First-principles data

Q: What does CHGNet 0.3.0 (machine-learned potential) give for cubic perovskite CaCsBr3 in Pm-3m?
A: The atomic volume is 38.6 Å3/atom.

Q: What does PET-OMat-S (machine-learned potential) give for trigonal Co8WTaTi2 in P3m1?
A: The atomic volume is 12.2 Å3/atom.

Q: What does DFT (PBE) give for trigonal SiC in P3m1?
A: The atomic volume is 10.9 Å3/atom.
When SiC (R3m) is measured, the volume is 10.33 Å³/atom (diffraction).

Task: estimate the PET-MAD-S 1.6 (machine-learned potential) result for rhombohedral Nb3Ta4C7 in R-3m (-1.5% biaxial strain in the (0001) plane).
Answer: atomic volume 11.0 Å3/atom

Task: estimate the PBE+D3(BJ) result for orthorhombic AlB5P6 in Amm2.
Answer: atomic volume 16.3 Å3/atom

Q: What does PET-OMAD-S (machine-learned potential) give for IrAgGa6 in P-6m2 (at 6 GPa)?
A: The atomic volume is 16.1 Å3/atom.

Task: estimate the DFT-LDA result for tetragonal Al2BiScO6 in I-42m.
Answer: atomic volume 9.8 Å3/atom

Q: What does DFT-LDA give for Cu?
A: The atomic volume is 11.0 Å3/atom.
As measured, it has a volume of 11.50 Å³/atom (diffraction).

Q: What does DFT-LDA give for rhombohedral CdCl2 in R-3m?
A: The atomic volume is 23.3 Å3/atom.
As measured, it has a volume of 24.94 Å³/atom (diffraction).

Q: What does EAM (force field) give for orthorhombic NiAuPtFe in Pmmm (at 8 GPa)?
A: The atomic volume is 12.8 Å3/atom.

Task: estimate the PET-OMat-S (machine-learned potential) result for orthorhombic CoFeB in Ima2.
Answer: atomic volume 8.9 Å3/atom

Q: What does r2SCAN+D3(BJ) give for trigonal Hf3S2Se3Te in P3m1 (+1.2% biaxial strain in the (0001) plane)?
A: The atomic volume is 25.4 Å3/atom.

Task: estimate the DFT-LDA result for hexagonal MoWS2Te2 in P-6m2 (-1.5% uniaxial strain along [1-100]).
Answer: atomic volume 19.9 Å3/atom

Task: estimate the DFT (PBE) result for cubic SnCa6O8 in Fm-3m.
Answer: atomic volume 14.7 Å3/atom

Q: What does DFT (PBE) give for tetragonal ZrHfGe2O8 in I-4 (+3% biaxial strain in the (100) plane)?
A: The atomic volume is 11.0 Å3/atom.

Task: estimate the DFT (PBE) result for Ba2SrTi3O9 in P4/mmm.
Answer: atomic volume 12.9 Å3/atom

Q: What does DFT (PBEsol) give for MnCoPt6 in P4/mmm?
A: The atomic volume is 14.3 Å3/atom.

Q: What does PET-OMat-S (machine-learned potential) give for orthorhombic Zr2SiGeTe8 in Pmmm?
A: The atomic volume is 32.2 Å3/atom.

Task: estimate the DFT (PBE) result for monoclinic KSbSe2 in P2/c (-3% biaxial strain in the (100) plane).
Answer: atomic volume 33.3 Å3/atom
Experiment gives unstrained KSbSe2 (P-1) a volume of 30.48 Å³/atom (diffraction).

Task: estimate the rev-vdW-DF2 result for α-WO3 in P4/nmm.
Answer: atomic volume 13.9 Å3/atom
Experiment gives it a volume of 13.83 Å³/atom (diffraction).

Task: estimate the DFT (PBE) result for KNbO3 in Pm-3m (-1% biaxial strain in the (001) plane).
Answer: atomic volume 12.9 Å3/atom
When unstrained KNbO3 (P4mm) is measured, the volume is 12.98 Å³/atom (diffraction).

Q: What does DFT (PBE) give for orthorhombic Nb3Ru2C2N3 in Amm2?
A: The atomic volume is 10.6 Å3/atom.

Task: estimate the DFT (PBE) result for tetragonal TaSbS5 in I4mm.
Answer: atomic volume 37.6 Å3/atom

Task: estimate the PET-MAD-S 1.6 (machine-learned potential) result for trigonal ZnHgCdTe3 in P3m1.
Answer: atomic volume 33.0 Å3/atom